AlLaGe (P6̄m2) was studied in PET-OMAD-S (machine-learned potential), where its mean atomic volume equals 22.9 Å^3/atom. When AlLaGe (I41md) is measured, the volume is 23.23 Å³/atom (diffraction). MgZnSSe (Pm) (+1.6% biaxial strain in the (001) plane) was studied in PET-MAD-S 1.6+D3(BJ) (machine-learned potential), where its mean atomic volume equals 22.8 Å^3/atom. Ni₃Pt₂Co₃ (R3m) was studied in PET-OMat-S (machine-learned potential), where its mean atomic volume equals 12.3 Å^3/atom. Al₆Ga₂Ir (P6̄2m) was studied in PBEsol, where its mean atomic volume equals 16.4 Å^3/atom. Within PET-OMat-S (machine-learned potential), MnTiO₃ (R3c) (under 7.5 GPa) is found to have a mean atomic volume of 10.6 Å^3/atom. Measurements on MnTiO3 (R-3) at ambient pressure find a volume of 10.89 Å³/atom (diffraction). Within MACE-MPA-0 (machine-learned potential), BaLi₂SiSTeSe₂ (Cm) is found to have a mean atomic volume of 26.5 Å^3/atom. Within r²SCAN, Ru₂V₃ (P4/mmm) (under biaxial strain of +1% in the (110) plane) is found to have a mean atomic volume of 13.4 Å^3/atom. Al₇P₄Sb₃ (R3) (under biaxial strain of -3% in the (112̄0) plane) was studied in HSE06, where its mean atomic volume equals 22.9 Å^3/atom. Within PBEsol, PdCo₂CrN (P4/mmm) (under uniaxial strain of +2.4% in the [001] direction) is found to have a mean atomic volume of 10.8 Å^3/atom. Within PBEsol, Ti₃SnPb₂O₉ (Cmmm) is found to have a mean atomic volume of 12.0 Å^3/atom. Within CHGNet 0.3.0 (machine-learned potential), Pd₂Co₂Fe₃Mn (Amm2) (under 15 GPa) (remark: doubtful: it relaxed to a cell whose proportions differ from the given one's by over 8%) is found to have a mean atomic volume of 11.4 Å^3/atom. Within r2SCAN+D3(BJ), C₁₄H₁₄N₄O₆ (P1̄) (under uniaxial strain of -1.2% in the [010] direction) is found to have a mean atomic volume of 8.7 Å^3/atom. As measured, unstrained C14H14N4O6 (P-1) has a volume of 9.58 Å³/atom (150 K, diffraction).